{"formula": "Co3Cu4Al", "sg": "P3m1", "xc": "SevenNet-0 (machine-learned potential)", "volume [Å³ per atom]": 11.9}
{"formula": "LiBaLaTeO6", "sg": "F-43m", "case": "at 16 GPa", "xc": "GGA-PBEsol", "volume [Å³ per atom]": 11.3}
{"formula": "CsMn2P2", "sg": "I4/mmm", "experiment": "volume 23.87 Å³/atom (diffraction)", "xc": "PET-OMat-S (machine-learned potential)", "volume [Å³ per atom]": 21.7}
{"formula": "rock-salt MgSe", "case": "(111) in-plane biaxial strain of +2.4%", "xc": "GGA-PBE", "volume [Å³ per atom]": 21.6}
{"formula": "PbCdS2", "sg": "P3m1", "case": "at 1.5 GPa", "xc": "CHGNet 0.3.0 (machine-learned potential)", "volume [Å³ per atom]": 28.7}
{"formula": "Ga6AsN5", "sg": "P31m", "case": "-1.2% biaxial strain in the (0001) plane", "xc": "MACE-MPA-0+D3(BJ) (machine-learned potential)", "volume [Å³ per atom]": 12.8}
{"formula": "wurtzite BeO", "sg": "P63mc", "experiment": "volume 6.90 Å³/atom (diffraction)", "xc": "Tersoff (force field)", "volume [Å³ per atom]": 7.4}
{"formula": "Y2Re4SiGeC2", "sg": "Amm2", "xc": "PET-OMat-S (machine-learned potential)", "volume [Å³ per atom]": 16.0}
{"formula": "ordered HfGe0.5Si0.5O4", "sg": "P-4m2", "xc": "PET-OMat-S (machine-learned potential)", "volume [Å³ per atom]": 24.5}
{"formula": "MgZn2S2Se", "sg": "P3m1", "case": "(0001) in-plane biaxial strain of +1.5%", "xc": "LAK", "volume [Å³ per atom]": 22.7}
{"formula": "ordered SnS0.5Se0.5", "sg": "R-3m", "xc": "optB88-vdW", "volume [Å³ per atom]": 27.4}
{"formula": "10H-SiC", "sg": "P3m1", "experiment": "volume 10.34 Å³/atom (diffraction)", "xc": "PET-OMat-S (machine-learned potential)", "volume [Å³ per atom]": 10.5}
{"formula": "Ti2FeRh5B2", "sg": "P4/mbm", "xc": "GGA-PBE", "volume [Å³ per atom]": 12.7}
{"formula": "LiFeCl4", "sg": "Cmmm", "xc": "WC", "remark": "not the ground state", "volume [Å³ per atom]": 20.7}
{"formula": "CoAuSi2", "sg": "Pmn21", "xc": "GGA-PBE", "volume [Å³ per atom]": 14.3}
{"formula": "VGa2", "sg": "P6222", "xc": "MACE-MPA-0 (machine-learned potential)", "volume [Å³ per atom]": 15.0}
{"formula": "ordered IrGe0.5Si0.5", "sg": "P21", "xc": "PET-OMat-S (machine-learned potential)", "volume [Å³ per atom]": 14.3}
{"formula": "beta-quartz SiO2", "experiment": "volume 13.23 Å³/atom (diffraction)", "xc": "CHGNet 0.3.0 (machine-learned potential)", "volume [Å³ per atom]": 14.1}
{"formula": "WSnO4", "sg": "P4/mmm", "case": "(110) in-plane biaxial strain of -1.2%", "experiment": "unstrained WSnO4 (Pnna): volume 13.65 Å³/atom (diffraction)", "xc": "PET-OMAD-S (machine-learned potential)", "volume [Å³ per atom]": 10.3}
{"formula": "Co", "sg": "Fm-3m", "case": "-0.5% biaxial strain in the (110) plane", "experiment": "unstrained Co (Fm-3m): volume 11.13 Å³/atom (291 K, diffraction)", "xc": "MEAM (force field)", "volume [Å³ per atom]": 11.0}
{"formula": "RhSi", "sg": "P21/c", "case": "(001) in-plane biaxial strain of -2.25%", "experiment": "unstrained RhSi (P21/c): volume 13.04 Å³/atom (diffraction)", "xc": "GGA-PBE", "volume [Å³ per atom]": 13.2}
{"formula": "m-ZrO2", "case": "+1.5% strain applied along the [010] axis", "experiment": "unstrained ZrO2 (P21/c): volume 11.73 Å³/atom (298 K, diffraction)", "xc": "PET-MAD-S 1.6 (machine-learned potential)", "volume [Å³ per atom]": 11.8}
{"formula": "2H-WSe2", "sg": "P63/mmc", "case": "(0001) in-plane biaxial strain of -2.4%", "experiment": "unstrained WSe2 (P63/mmc): volume 20.15 Å³/atom (diffraction)", "xc": "LDA", "volume [Å³ per atom]": 18.9}
{"formula": "ordered Zr0.4Ti0.6N", "sg": "C2/m", "case": "at 1.5 GPa", "xc": "GGA-PBEsol", "volume [Å³ per atom]": 10.3}
{"formula": "CoRhNiAl3", "sg": "P4mm", "xc": "GGA-PBEsol", "volume [Å³ per atom]": 12.1}
{"formula": "ordered Mg0.5Hg0.5S", "sg": "P-4m2", "xc": "PBE+D4", "volume [Å³ per atom]": 24.4}
{"formula": "W2C", "sg": "P-31m", "case": "(10-10) in-plane biaxial strain of -1.2%", "xc": "GGA-PBEsol", "volume [Å³ per atom]": 12.2}
{"formula": "Ga2AlBAs4", "sg": "Pm", "case": "+1.5% strain applied along the [100] axis", "xc": "PBE+D3(BJ)", "volume [Å³ per atom]": 20.4}
{"formula": "Cd5HgS6", "sg": "P3m1", "xc": "Stillinger-Weber (force field)", "volume [Å³ per atom]": 24.9}
{"formula": "TiN", "experiment": "volume 9.51 Å³/atom (diffraction)", "xc": "SCAN", "volume [Å³ per atom]": 9.5}
{"formula": "GeSi2O6", "sg": "C222", "xc": "GGA-PBE", "volume [Å³ per atom]": 14.9}
{"formula": "hexagonal Na3Bi", "sg": "P63/mmc", "xc": "r²SCAN", "volume [Å³ per atom]": 30.6}